Computed values

fluorite-type AuGa2, at 10 GPa; GGA-PBEsol (remark: doubtful); λep 0.476; vs experiment: AuGa2 (fluorite, Fm-3m) at ambient pressure: electron–phonon coupling constant = 0.442 (single crystal, by McMillan's formula, from measured Tc, assuming mu* = 0.1)
Ni2SnTi [Fm-3m, no. 225]; r²SCAN+rVV10; DOS within ~0.2 eV of EF 0.611 states/eV per atom; avg. Fermi velocity vF 3.315 10⁵ m/s
ZnCSe3 [R-3c]; GGA-PBEsol (remark: without LO-TO splitting); top zone-centre optical mode 783 cm-1
WMoCGe [P3m1]; MACE-MPA-0 (machine-learned potential); ΔEf 0.06 eV per atom
indium phosphide (InP), +1% biaxial strain in the (111) plane; r²SCAN; effective mass of electrons 0.07 mₑ; vs experiment: unstrained InP (F-43m): electron mass = 0.08 m_e (300 K)
cubic BAs [F-43m], +1.2% biaxial strain in the (001) plane; PET-OMat-S (machine-learned potential); E_strain 3.299 meV per atom; mean in-plane stress σ∥ (positive = tensile) 3.196 GPa
aluminum nitride (AlN); LDA; effective mass of electrons 0.31 mₑ
indium nitride (InN), at 15 GPa; GGA-PBEsol (remark: doubtful: the gap is so narrow that the bands may be crossed or inverted); calculated Eg^dir 0.016 eV; vs experiment: InN (P63mc) at ambient pressure: band gap = 0.7 eV (photoluminescence)